Simulation summary

DFT (PBE) run on tetragonal SrAl2ZrO6 [P4/mmm] finished: calculated band gap = 1.79 eV
DFT (PBEsol) run on SrSnS3 [P63/mmc] finished: E_f = -0.94 eV atom⁻¹
DFT (PBE) run on tetragonal NiRu [P4/mmm] finished: density of states within about 0.2 eV of the Fermi energy = 1.395 states/eV per atom, average electron speed at the Fermi level = 3.719 10⁵ m/s
WC run on trigonal ordered Sc0.5Ga0.5N [P3m1] finished: calculated direct band gap = 2.253 eV
PW91 run on rhombohedral BiAlO3 [R-3c] finished: volume per atom = 11.2 Å^3/atom
DFT-LDA run on orthorhombic Ni2GeTi [Pmmn] (remark: doubtful: it includes the strain energy of another functional's geometry) finished: E_f = -0.55 eV atom⁻¹
PBE+D3(BJ) run on W3MoS8 [P-6m2], -1.2% biaxial strain in the (0001) plane finished: relative change in the (0001) interplanar spacing = 0.407 %
SevenNet-l3i5 (machine-learned potential) run on trigonal Cd6Te5Se [P31m], under biaxial strain of +2.4% in the (0001) plane finished: volume per atom = 36.4 Å^3/atom
rVV10 run on rhombohedral LuSnPBr [R3m], -0.75% [0001] uniaxial strain finished: average transverse strain = 0.136 %
DFT (PBEsol) run on trigonal ZrV2N3 [P-3m1] finished: calculated band gap = 0.00 eV
revPBE run on cubic GeS [Fm-3m] finished: volume per atom = 21.0 Å^3/atom [measured: GeS (Pnma): volume 20.48 Å³/atom (diffraction)]
DFT (PBEsol) run on tetragonal SbNiO3 [P4mm] finished: density of states within about 0.2 eV of the Fermi energy = 0.411 states/eV per atom